First-principles data

compound & space group & case & theory & V/N [A^3/atom] & measured \\
\hline
Pt & - & P = 3 GPa & revTPSS & 14.9 & Pt (Fm-3m) at ambient pressure: volume 15.08 Å³/atom (diffraction) \\
fcc In & - & - & PBEsol+D3(BJ) & 24.0 & In (I4/mmm): volume 26.02 Å³/atom (diffraction) \\
wurtzite GaAs & P6_3mc, No. 186 & - & GFN1-xTB (tight binding) & 24.1 & GaAs (F-43m): volume 22.59 Å³/atom (diffraction) \\
EuFe2As2 & I4/mmm & - & MACE-MPA-0 (machine-learned potential) & 16.6 & volume 18.50 Å³/atom (diffraction) \\
ZnSe (zinc selenide) & P6_3mc, No. 186 & - & MACE-MPA-0 (machine-learned potential) & 23.8 & ZnSe (F-43m): volume 22.76 Å³/atom (diffraction) \\
ZrSi5N8 & I-4, No. 82 & +1.6% axial strain in the [100] direction & GFN1-xTB (tight binding) & 11.0 & - \\
VCrSe2 & C2/m & -2.4% uniaxial strain along [010] & GGA-PBE & 17.9 & - \\
SrPbZr2O6 (strontium lead zirconium oxide) & I-42m, No. 121 & - & WC & 13.9 & - \\
InSbPAs & Pmm2, No. 25 & +0.75% (010) biaxial strain & GGA-PBE & 24.8 & - \\
cubic WO3 & - & -4.5% axial strain in the [001] direction & GGA-PBE & 13.4 & unstrained WO3 (P21/c): volume 13.22 Å³/atom (diffraction) \\
CaTiSiO5 & C2/c, No. 15 & - & DFT-LDA & 11.1 & volume 12.44 Å³/atom (diffraction) \\
Hg2AsI & R3m & -1.6% biaxial strain in the (0001) plane & GGA-PBE & 36.1 & - \\
tetragonal GeO2 & - & -0.5% (001) biaxial strain & PET-OMAD-S (machine-learned potential) & 9.4 & unstrained GeO2 (P42/mnm): volume 9.23 Å³/atom (diffraction) \\
KNaH2 (potassium sodium hydride) & P4/mmm, No. 123 & - & r²SCAN & 18.5 & - \\
RbLiFBr & R3m & - & r²SCAN+D4 & 22.3 & - \\
In4AlAsSb4 & R-3m, No. 166 & - & r²SCAN & 26.2 & - \\
SnSi3CGe3 & Cm, No. 8 & -1.5% (001) biaxial strain & GGA-PBE & 19.6 & - \\
CeOS & F-43m, No. 216 & - & r²SCAN+D3(BJ) & 18.5 & - \\
B4SbP3 & P-43m, No. 215 & +2% (110) biaxial strain & GGA-PBE & 13.7 & - \\
Sn3Ge5 (tin germanide) & P3m1, No. 156 & - & GFN1-xTB (tight binding) & 27.4 & - \\
Ca4P2O & I4/mmm & - & PET-OMat-S (machine-learned potential) & 21.9 & - \\
Ge2SbGaSe5 & P3m1 & - & rev-vdW-DF2 & 23.5 & - \\
monoclinic ZrO2 & P21/c & +1.5% biaxial strain in the (001) plane & MACE-MPA-0 (machine-learned potential) & 12.5 & unstrained ZrO2 (P21/c): volume 11.70 Å³/atom (diffraction) \\
CoSb2 (cobalt antimonide) & Pnnm, No. 58 & -3% (010) biaxial strain & GGA-PBEsol & 18.7 & - \\
Ba3PSb & Pmm2, No. 25 & - & PET-OMAD-S (machine-learned potential) & 46.2 & - \\
KNbS3 (potassium niobium sulfide) & R3m, No. 160 & - & DFT-LDA & 22.1 & - \\
Zn4Se3Te & Cm & +3% uniaxial strain along [010] & DFT-LDA & 23.4 & - \\
Co-Al compound CoAl7 & P2/m, No. 10 & -1.5% (001) biaxial strain & EAM (force field) & 15.8 & - \\
Fe-Co-Mn compound Fe2CoMn & R3m, No. 160 & -1% (0001) biaxial strain & MEAM (force field) & 11.6 & - \\
Nb2CN & Pm & - & r²SCAN+D3(BJ) & 10.9 & - \\
SbCoO2S & Pmm2, No. 25 & P = 4.5 GPa & rev-vdW-DF2 & 13.7 & - \\
Co3Ni2Si10 (cobalt nickel silicide) & C2/m, No. 12 & -3% axial strain in the [100] direction & r²SCAN & 12.4 & - \\